Task: estimate the DFT (PBEsol) result for Pb2MgS2Se (I4/mmm).
Answer: directional harmonic mean hole mass ⟨1/mh*⟩⁻¹ 0.358 m_e, GH 21.58 GPa, VRH Young's modulus 57.41 GPa, elastic tensor component C11 97.84 GPa and elastic tensor component C12 52.02 GPa

Task: estimate the HISS result for CoCu2SiSe4 (I-42m) (remark: not the ground state).
Answer: magnetic moment 0.4 μ_B/atom

Task: estimate the HSEsol result for nickel(II) oxide (Cmcm).
Answer: volume per atom 9 Å³ per atom
When NiO (Fm-3m) is measured, the volume is 9.11 Å³/atom (diffraction).

Task: estimate the DFT (r2SCAN) result for WV3S8 (P-6m2) (fixed WMo3S8 cell).
Answer: density of states within about 0.4 eV of the Fermi energy 0.200 states/eV per atom, spin polarization near the Fermi level -54.48 % and maximum site-projected spin moment 0.960 μB

Q: What does DFT (r2SCAN) give for TaGe (Fdd2)?
A: The volume per atom is 18 Å³ per atom.

Q: What does LAK give for Y2CdCu3 (P4mm) (remark: doubtful: it includes the strain energy of another functional's geometry)?
A: The heat of formation is -0.1 eV/atom.

Task: estimate the rVV10 result for SiSSe (Cmmm).
Answer: computed band gap Eg 1.7 eV

Q: What does EAM (force field) give for PdPt5Fe2 (I4/mmm) (remark: not the ground state)?
A: The lowest q = 0 optical phonon frequency ν_opt (minus sign if imaginary) is 64.99 cm-1.